{"formula": "A15 trimolybdenum silicide", "sg": "Pm-3n", "xc": "DFT (PBEsol)", "polycrystalline Poisson's ratio ν (Hill average)": 0.278, "longitudinal sound velocity vl (polycrystalline) [km s⁻¹]": 7.055, "transverse sound velocity vt of the polycrystalline aggregate [km s⁻¹]": 3.910, "θD from elastic constants [K]": 533.5, "expt.": "Debye temperature 450 K"}
{"formula": "BaAl2SnO6", "sg": "P4/mmm", "case": "external pressure of 8 GPa", "xc": "hybrid DFT (HSE06)", "theoretical minimum direct energy gap [eV]": 1.068}
{"formula": "Ca2In", "sg": "P-62m", "case": "on the lattice of Sr2In", "xc": "DFT (PBEsol)", "elastic stiffness c33 [GPa]": 14.60, "elastic stiffness c44 [GPa]": 14.86, "polycrystalline Poisson's ratio ν (Hill average)": 0.199, "longitudinal sound velocity vl (polycrystalline) [km s⁻¹]": 2.989, "transverse sound velocity vt of the polycrystalline aggregate [km s⁻¹]": 1.833, "θD from elastic constants [K]": 178.3}
{"formula": "Pb3CdSe4", "sg": "I4/mmm", "case": "I4/mmm order", "xc": "DFT (PBEsol)", "theoretical E_gap [eV]": 0.00}
{"formula": "tungsten disulfide", "sg": "P-6m2", "case": "(0001) plane strained biaxially by +1.5%, remaining dimensions unchanged", "xc": "HSE06+D3", "average nearest-neighbor distance [Å]": 2.402, "smallest first-neighbour distance of tungsten [Å]": 2.402, "longest W–X distance (X = first-shell neighbor) [Å]": 2.402}
{"formula": "Cs2RbBiF6", "sg": "Fm-3m", "xc": "hybrid DFT (HSE06)", "theoretical E_gap [eV]": 6.07}
{"formula": "LaRuC2", "sg": "P41", "xc": "DFT (PBEsol)", "formation enthalpy [eV/atom]": -0.18}
{"formula": "wurtzite-derived Zn2PN3", "case": "uniaxial [100] strain of +1.2%", "xc": "DD-r2SCANH", "theoretical minimum direct energy gap [eV]": 5.481}
{"formula": "Ga2SeS", "sg": "R3m", "case": "+1% isotropic strain within the (0001) plane", "xc": "PET-OMat-S+D3(BJ) (machine-learned potential)", "remark": "without LO-TO splitting", "highest phonon wavenumber at q = 0 (without LO–TO splitting) [cm^-1]": 321, "expt.": "unstrained GaSe0.5S0.5 (alloy, layered hexagonal, P63/mmc): highest zone-centre phonon 340 cm⁻¹ (Raman spectroscopy)"}
{"formula": "BeCdHgS3", "sg": "P3m1", "xc": "MACE-MPA-0 (machine-learned potential)", "minimum optical phonon frequency ω_min at the Γ point (imaginary modes negative) [cm^-1]": 27.28}
{"formula": "LaCoSiP", "sg": "P4/nmm", "xc": "PET-OMat-S (machine-learned potential)", "remark": "without LO-TO splitting", "highest phonon wavenumber at q = 0 (without LO–TO splitting) [cm^-1]": 446}
{"formula": "C8H10", "sg": "Pbca", "case": "-1.5% biaxial strain in the (100) plane", "xc": "HSEsol", "theoretical minimum direct energy gap [eV]": 7.018}